crystal, symmetry, case, method, result, experimental value
CaCu5, "P6/mmm, hexagonal", -, DFT (r2SCAN), N(E) within ~0.2 eV of EF 0.408 states/eV per atom; Hill shear modulus 44.99 GPa; Young's modulus (Voigt–Reuss–Hill average) 117.9 GPa; second-order elastic constant C11 147.3 GPa; second-order elastic constant C12 71.57 GPa; second-order elastic constant C13 77.39 GPa, -
Ag, "Cmcm, orthorhombic", -, SevenNet-l3i5 (machine-learned potential), cell volume per atom 19.2 Å³/atom, Ag (Fm-3m): volume = 16.87 Å³/atom (diffraction)
Rb2PtCl4, P4/mmm, on the lattice of Cs2PtCl4, HSE06@PBE, calculated band gap Eg 3.60 eV, -
WMoO4, "P-6m2, hexagonal", -1% (0001) biaxial strain, PBE+D3(BJ), strain component in the direction normal to (0001) 0.338 %, -
MnPt4Ni3, "P4mm, tetragonal", -, DFT (LDA), N(E) within ~0.2 eV of EF 1.532 states/eV per atom; spin polarization near the Fermi level -11.08 %; highest spin magnetic moment among all atomic sites 3.228 Bohr magnetons, -
Nb2S5, "Pbam, orthorhombic", -, DFT-PBE, energy per atom referenced to the Cmmm structure -44.02 meV atom⁻¹, -
HgGaSSe, -, "freestanding sheet, both in-plane lattice constants changed by +2%", DFT (LDA), N(E) within ~0.2 eV of EF 0.384 states/eV per atom; E_strain 5.807 meV atom⁻¹; mean normal membrane stress (tension positive) 1.809 N/m, -
Fe13Pt3, "P4/mmm, tetragonal", -, DFT-PBEsol, "calculated density 11.16 g/cc; nearest-neighbor distance averaged over all atoms 2.485 Å; lattice parameter along the a axis 5.776 Å; lattice parameter c 5.850 Å; ⟨dNN⟩ (Pt site, 8-fold coordination) 2.530 Å", -
In7AlN6Sb2, "Pm, monoclinic", -, BLYP, cell volume per atom 22.2 Å³/atom, -
Ta9Co2S6, "P-62m, hexagonal", -1.5% (0001) biaxial strain, SevenNet-0 (machine-learned potential), E_strain 1.909 meV atom⁻¹; average in-plane stress (tensile positive) -1.080 GPa, -
Ba2RuNbO6, "P4/mmm, tetragonal", +1.5% (110) biaxial strain, DFT-PBEsol, strain component in the direction normal to (110) -1.074 %, -
Cu4ICl3, "P-43m, cubic", -3% (111) biaxial strain, DFT (r2SCAN), cell volume per atom 20.6 Å³/atom, -